First-principles data

At the DFT-r2SCAN level, NiPd₄Se (space group C2/m) shows a formation enthalpy of -0.01 eV/atom.

At the r²SCAN+rVV10 level, NbPtS₃Se (space group P3m1) shows a formation enthalpy of -0.81 eV/atom.

According to vdW-DF-cx, InHCl₂ (space group P2₁/m) has a formation enthalpy of -0.80 eV/atom.

At the r²SCAN+D3(BJ) level, Al₆Si₅ (space group R3̄c) (remark: doubtful: it includes the strain energy of another functional's geometry) shows a formation enthalpy of 0.16 eV/atom.

According to RPA@r²SCAN, LiO (space group F4̄3m) has a formation enthalpy of -0.97 eV/atom. Experimentally, Li2O2 (P63/mmc) has a formation enthalpy of -151.2 kcal/mol (298 K).

According to BEEF-vdW, LaTaN₂O (space group P4mm) has a formation enthalpy of -1.92 eV/atom.

At the DFT-HSE06 level, Pb₃HgTe₄ (space group P4/mmm) (remark: doubtful: it includes the strain energy of another functional's geometry) shows a formation enthalpy of -0.33 eV/atom.

At the DFT-HSE06 level, ordered Ag₃Ta₀.₅Nb₀.₅S₄ (space group P4̄m2) shows a formation enthalpy of -0.59 eV/atom.

According to DFT-HSE06, La4Y2Ge3Se3 (space group P-1) (remark: doubtful: it includes the strain energy of another functional's geometry) has a formation enthalpy of -1.61 eV/atom.

According to HSE06+D3(BJ), W₂HfS₂Se₄ (space group P3m1) (remark: doubtful: it includes the strain energy of another functional's geometry) has a formation enthalpy of -0.85 eV/atom.

According to DFT-r2SCAN, VIrCoNi (space group Pmmm) (remark: doubtful) has a formation enthalpy of -0.31 eV/atom.

According to optB88-vdW, HfSn2 (space group Cmcm) (remark: doubtful: it includes the strain energy of another functional's geometry) has a formation enthalpy of -0.13 eV/atom.

According to DFT-PBE, Ti₂Cr₂FeBi₂ (space group I4/m) has a formation enthalpy of 0.05 eV/atom.

According to DFT-HSE06, CuInSbS₄ (space group Imma) has a formation enthalpy of -0.38 eV/atom.

At the SCAN level, NbMoO5 (space group P4/nmm) (remark: doubtful: it includes the strain energy of another functional's geometry) shows a formation enthalpy of -2.40 eV/atom.

According to SCAN, Ca₃Cd₂Ge₄ (space group C2/m) (remark: doubtful: it includes the strain energy of another functional's geometry) has a formation enthalpy of -0.52 eV/atom.

At the BEEF-vdW level, Mn₄Pt₂ZnCu (space group C222) (remark: doubtful: it includes the strain energy of another functional's geometry) shows a formation enthalpy of -0.29 eV/atom.

According to DFT-HSE06, Al₃NiRu (space group P3m1) has a formation enthalpy of -0.61 eV/atom.

According to DFT-r2SCAN, GdScCu4 (space group Pnnm) (remark: doubtful: it includes the strain energy of another functional's geometry) has a formation enthalpy of -0.19 eV/atom.

At the DFT-HSE06 level, MgIn₂SiSn₂ (space group Ibam) (remark: doubtful: it includes the strain energy of another functional's geometry) shows a formation enthalpy of 0.15 eV/atom.

According to MACE-MPA-0 (machine-learned potential), Hf₆PbAs₂ (space group P3) has a formation enthalpy of -0.47 eV/atom.

At the WC level, Ti₂WB₂ (space group P4/mbm) (remark: doubtful: it includes the strain energy of another functional's geometry) shows a formation enthalpy of -0.68 eV/atom.

At the DFT-HSE06 level, CsCl-type TiAl shows a formation enthalpy of -0.31 eV/atom. Experiment gives TiAl (P4/mmm) a formation enthalpy of -73 kJ/mol.

According to PET-MAD-S 1.6 (machine-learned potential), GaBSi₄Sb₂ (space group I4̄) has a formation enthalpy of 0.13 eV/atom.